Calculated properties

crystal, symmetry, system, functional, remark, result, experiment
VRuSb, "F-43m, No. 216", on the lattice of NbRuSb, HSE06+SOC, -, theoretical energy band gap 1.0 eV, -
PbGe2SeTe2, "P3m1, No. 156", -, PBEsol, doubtful, reciprocal of the direction-averaged inverse hole effective mass 0.101 m0, -
Cu2AlGaO4, "P-3m1, No. 164", -, PBE, -, theoretical minimum direct energy gap 1.936 eV, -
Ru4SiGe3, R3, -, PET-OMat-S (machine-learned potential), -, stiffness matrix element C44 63.19 GPa, -
vanadium dioxide(B), "C2/m, No. 12", -2% uniaxial strain along [100], PBEsol, -, volume 11 Å3/atom, unstrained VO2 (C2/m): volume = 11.42 Å³/atom (diffraction)
ordered Sn1.5Ge0.5C, "P63mc, No. 186", +1.5% biaxial strain in the (11-20) plane, PBEsol, -, (11-20) out-of-plane strain -1.244 %, -
Hf5CN4, "I4/m, No. 87", -, PBE, -, ρ_calc 13.41 g/cm^3; average nearest-neighbor distance ⟨dNN⟩ 2.266 Å; unit-cell edge length a 7.220 Å; c-axis length 4.564 Å; ⟨d⟩ from the Hf site to its 6 NNs 2.283 Å, -
Ta2VN3, "P-6, No. 174", -, PET-OMat-S (machine-learned potential), -, volume 11 Å3/atom, -
PtAg, "P-6m2, No. 187", +0.75% uniaxial strain along [0001], EAM (force field), -, strain energy per atom 0.574 meV per atom; uniaxial tensile stress (negative in compression) 1.562 GPa, -
Ti3Mo3C4Si2, "P-3m1, No. 164", -, SevenNet-l3i5 (machine-learned potential), without LO-TO splitting, highest optical phonon frequency at Γ 682 1/cm, -
Rh4CoAl3, P3m1, -, PBE, doubtful: it includes the strain energy of another functional's geometry, heat of formation -0.5 eV atom⁻¹, -
lead metasilicate, "R32, No. 155", -, PBE, doubtful, average high-frequency dielectric constant 6.458; static refractive index n(0) averaged over directions 2.541, PbSiO3 (amorphous): refractive index = 1.915 (at 589 nm)
Sn2SiGeS4Se4, "C2, No. 5", -, r²SCAN, -, reciprocal of the direction-averaged inverse hole effective mass 0.857 m0, -
La4InSnSi4, "P4/m, No. 83", at 1.5 GPa, r²SCAN, -, DOS within ~0.2 eV of EF 0.428 states/eV per atom, -
Ga2AlPAs2, "P3m1, No. 156", -1% biaxial strain in the (0001) plane, GW (G0W0 from PBE), -, theoretical energy band gap 1.6 eV, -
MnCoPt3Ni3, "P-4m2, No. 115", -, LDA, -, volume 12 Å3/atom, -